{"compound": "orthorhombic MnFe3N4", "space_group": "Amm2, #38", "method": "DFT-r2SCAN", "density ρ [g/cm³]": 6.174, "nearest-neighbor distance averaged over all atoms [Å]": 1.813}
{"compound": "CsAg2CdF5", "space_group": "Immm", "method": "DFT-r2SCAN", "density ρ [g/cm³]": 5.823, "nearest-neighbor distance averaged over all atoms [Å]": 2.339, "unit-cell parameter a [Å]": 4.408, "b-axis lattice constant [Å]": 6.322, "length of lattice vector c [Å]": 11.38, "avg. NN distance at the Ag site (7 neighbors) [Å]": 2.612}
{"compound": "monoclinic BeZnHgSe3", "space_group": "Cm, #8", "method": "DFT-HSE06", "density ρ [g/cm³]": 6.255, "nearest-neighbor distance averaged over all atoms [Å]": 2.345, "unit-cell parameter a [Å]": 13.26, "b-axis lattice constant [Å]": 3.960, "length of lattice vector c [Å]": 5.739, "angle β between the conventional lattice vectors a and c [degrees]": 115.6}
{"compound": "PtFeNi4", "space_group": "Pmmm", "method": "DFT-PBEsol", "density ρ [g/cm³]": 11.79, "nearest-neighbor distance averaged over all atoms [Å]": 2.456, "unit-cell parameter a [Å]": 2.571, "b-axis lattice constant [Å]": 3.502, "length of lattice vector c [Å]": 7.599, "avg. NN distance at the Pt site (12 neighbors) [Å]": 2.569}
{"compound": "hexagonal SrCuSi", "space_group": "P6_3/mmc, #194", "method": "DFT-r2SCAN", "density ρ [g/cm³]": 4.383, "nearest-neighbor distance averaged over all atoms [Å]": 2.682, "unit-cell parameter a [Å]": 4.083, "length of lattice vector c [Å]": 9.408, "avg. NN distance at the Si site (3 neighbors) [Å]": 2.357}
{"compound": "trigonal Ti2Si2WC5", "space_group": "P3m1, #156", "method": "DFT-r2SCAN", "density ρ [g/cm³]": 5.484, "nearest-neighbor distance averaged over all atoms [Å]": 1.944, "unit-cell parameter a [Å]": 3.185, "length of lattice vector c [Å]": 13.64, "avg. NN distance at the W site (4 neighbors) [Å]": 2.047}
{"compound": "orthorhombic Pb2TiSnO6", "space_group": "Pmm2, #25", "method": "DFT-HSE06", "density ρ [g/cm³]": 8.499, "nearest-neighbor distance averaged over all atoms [Å]": 2.039, "unit-cell parameter a [Å]": 3.994, "b-axis lattice constant [Å]": 7.925, "length of lattice vector c [Å]": 4.179, "avg. NN distance at the Pb site (12 neighbors) [Å]": 2.889}
{"compound": "tetragonal Ba2Cu2MnO2Se2", "space_group": "I4/mmm, #139", "method": "DFT-PBEsol", "density ρ [g/cm³]": 6.672, "nearest-neighbor distance averaged over all atoms [Å]": 2.388, "unit-cell parameter a [Å]": 4.061, "length of lattice vector c [Å]": 19.52, "avg. NN distance at the Mn site (4 neighbors) [Å]": 2.030}
{"compound": "rhombohedral Rb2K2MgBi2", "space_group": "R-3m, #166", "method": "DFT-r2SCAN", "density ρ [g/cm³]": 3.265, "nearest-neighbor distance averaged over all atoms [Å]": 3.267, "unit-cell parameter a [Å]": 6.383, "length of lattice vector c [Å]": 29.90, "avg. NN distance at the Mg site (2 neighbors) [Å]": 2.711}
{"compound": "tetragonal CTe2", "space_group": "P4_2/mnm, #136", "method": "r2SCAN+rVV10", "density ρ [g/cm³]": 4.143, "nearest-neighbor distance averaged over all atoms [Å]": 1.905, "unit-cell parameter a [Å]": 6.842, "length of lattice vector c [Å]": 4.577, "average first-shell bond length around the Te site [Å]": 1.905}
{"compound": "monoclinic Al4B2N4AsP", "space_group": "Cm, #8", "method": "DFT-r2SCAN", "density ρ [g/cm³]": 3.539, "nearest-neighbor distance averaged over all atoms [Å]": 1.788, "unit-cell parameter a [Å]": 5.647, "b-axis lattice constant [Å]": 9.221, "length of lattice vector c [Å]": 5.646, "angle β between the conventional lattice vectors a and c [degrees]": 111.5}
{"compound": "cubic PdNi3S4", "space_group": "P-43m, #215", "method": "DFT-PBEsol", "density ρ [g/cm³]": 5.494, "nearest-neighbor distance averaged over all atoms [Å]": 2.259, "unit-cell parameter a [Å]": 4.989, "avg. NN distance at the Pd site (10 neighbors) [Å]": 2.448}
{"compound": "cubic W3Pt", "space_group": "Pm-3n, #223", "system": "+2% biaxial strain in the (001) plane", "method": "DFT-r2SCAN", "density ρ [g/cm³]": 19.11, "nearest-neighbor distance averaged over all atoms [Å]": 2.590, "shortest bond length from Pt to its first coordination sphere [Å]": 2.794, "longest Pt bond length in the first coordination shell [Å]": 2.856, "strain component in the direction normal to (001) [%]": -1.060}
{"compound": "Zr10PdPt", "space_group": "C2/m", "method": "DFT-r2SCAN", "density ρ [g/cm³]": 7.866, "nearest-neighbor distance averaged over all atoms [Å]": 2.930, "unit-cell parameter a [Å]": 9.694, "b-axis lattice constant [Å]": 7.040, "length of lattice vector c [Å]": 7.888, "angle β between the conventional lattice vectors a and c [degrees]": 107.9}
{"compound": "orthorhombic CH3SiNO", "space_group": "Pnma, #62", "method": "r2SCAN+D3(BJ)", "density ρ [g/cm³]": 1.427, "nearest-neighbor distance averaged over all atoms [Å]": 1.348, "unit-cell parameter a [Å]": 7.820, "b-axis lattice constant [Å]": 6.285, "length of lattice vector c [Å]": 6.923, "avg. NN distance at the Si site (3 neighbors) [Å]": 1.474, "expt.": "a = 7.96, b = 6.52, c = 7.1 Å (single crystal, 138 K, single-crystal X-ray diffraction, on the paper's own axes)"}
{"compound": "rhombohedral InB6As3Sb4", "space_group": "R3m, #160", "method": "DFT-r2SCAN", "density ρ [g/cm³]": 5.702, "nearest-neighbor distance averaged over all atoms [Å]": 2.201, "unit-cell parameter a [Å]": 3.517, "length of lattice vector c [Å]": 72.72, "avg. NN distance at the B site (4 neighbors) [Å]": 2.178}